{"formula": "KMgSbCl₆", "sg": "P312, #149", "xc": "PBEsol+D3(BJ)", "remark": "doubtful: it relaxed to a cell whose proportions differ from the given one's by over 8%", "volume [Å³/atom]": 26.5}
{"formula": "Hf₃WPd₄Si₄", "sg": "Pm, #6", "xc": "HSE12", "volume [Å³/atom]": 15.5}
{"formula": "LaZrSi", "sg": "P4/nmm, #129", "xc": "SCAN+rVV10", "volume [Å³/atom]": 24.8}
{"formula": "Mg4Ir2GeSi", "sg": "P-6m2", "xc": "DFT (PBEsol)", "volume [Å³/atom]": 16.8}
{"formula": "Hf₂ZrS₄Se₂", "sg": "Cm, #8", "xc": "rVV10", "volume [Å³/atom]": 23.9}
{"formula": "BaNiGe", "sg": "P4/nmm", "xc": "r2SCAN meta-GGA", "volume [Å³/atom]": 28.1, "experiment": "BaNiGe (Pnma): volume = 25.03 Å³/atom (293 K, diffraction)"}
{"formula": "CoPt₂Cu", "sg": "R-3m, #166", "xc": "PET-OMat-S (machine-learned potential)", "volume [Å³/atom]": 13.8}
{"formula": "Ca4Pt3", "sg": "R-3m", "xc": "PET-OMat-S (machine-learned potential)", "volume [Å³/atom]": 24.4}
{"formula": "ordered Ti₄Sn₀.₅Ge₀.₅N₂O", "sg": "Imm2, #44", "xc": "HSE06 hybrid DFT", "volume [Å³/atom]": 11.5}
{"formula": "La₃IrNi₂Sn₃", "sg": "P-62m, #189", "xc": "r²SCAN+rVV10", "volume [Å³/atom]": 22.2}
{"formula": "LuSc₃CS₃", "sg": "Amm2, #38", "xc": "PET-OMAD-S (machine-learned potential)", "volume [Å³/atom]": 16.5}
{"formula": "AgAl3AsPTe2", "sg": "I212121", "xc": "HSE06 hybrid DFT", "volume [Å³/atom]": 25.9}
{"formula": "ordered Rb₀.₅K₀.₅NaSe", "sg": "P4mm, #99", "xc": "vdW-DF3-opt2", "volume [Å³/atom]": 29.5}
{"formula": "ScW5", "sg": "C2/m", "xc": "PET-OMat-S (machine-learned potential)", "volume [Å³/atom]": 16.7}
{"formula": "CsRbNiCl5", "sg": "Imm2", "xc": "r2SCAN meta-GGA", "volume [Å³/atom]": 31.2}
{"formula": "CsLiCd₃O₄", "sg": "Cm, #8", "xc": "DFT (PBEsol)", "volume [Å³/atom]": 15.7}
{"formula": "CsAu₂P", "sg": "Cmcm, #63", "xc": "r2SCAN meta-GGA", "volume [Å³/atom]": 31.6}
{"formula": "Ti₃Ag₄", "sg": "I4/mmm, #139", "xc": "r2SCAN meta-GGA", "volume [Å³/atom]": 16.9}
{"formula": "Y₃IrAg₂", "sg": "P-3m1, #164", "xc": "r2SCAN meta-GGA", "volume [Å³/atom]": 22.2}
{"formula": "KNa₃Ag₂SbBi", "sg": "Pm, #6", "xc": "DFT (PBEsol)", "volume [Å³/atom]": 28.2}
{"formula": "ordered Zr₀.₇₅Ti₀.₂₅Pd₃", "sg": "P-3m1, #164", "xc": "r²SCAN+SOC", "volume [Å³/atom]": 15.7}
{"formula": "Zr₂NiGe₂", "sg": "C2/m, #12", "xc": "DFT (PBEsol)", "volume [Å³/atom]": 16.5}
{"formula": "Hf₂TiSi₂", "sg": "P4/mbm, #127", "xc": "r2SCAN meta-GGA", "volume [Å³/atom]": 17.1}
{"formula": "Fr8Pd4SbAs3", "sg": "Imm2", "xc": "r2SCAN meta-GGA", "volume [Å³/atom]": 39.9}
{"formula": "YScCTe", "sg": "P6₃mc, #186", "xc": "r2SCAN meta-GGA", "volume [Å³/atom]": 20.4}
{"formula": "La₂YGa₃N₆", "sg": "C2, #5", "xc": "PET-OMAD-S (machine-learned potential)", "volume [Å³/atom]": 14.5}
{"formula": "Ga₆N₅P", "sg": "R3, #146", "xc": "HSE06 hybrid DFT", "volume [Å³/atom]": 12.7}
{"formula": "Mg₂GeSe₄", "sg": "Fd-3m, #227", "xc": "r2SCAN meta-GGA", "volume [Å³/atom]": 23.0}
{"formula": "ScSbSe2Te", "sg": "Cm", "xc": "r²SCAN+rVV10", "volume [Å³/atom]": 27.6}
{"formula": "ordered Ba₀.₇₅Ca₀.₂₅", "sg": "P4/mmm, #123", "xc": "r²SCAN+SOC", "volume [Å³/atom]": 59.6}
{"formula": "Li3Lu3SeS5", "sg": "Cm", "xc": "DFT (PBEsol)", "volume [Å³/atom]": 19.1}
{"formula": "MgSnN₂", "sg": "Pna2₁, #33", "xc": "HSE06 hybrid DFT", "volume [Å³/atom]": 13.8}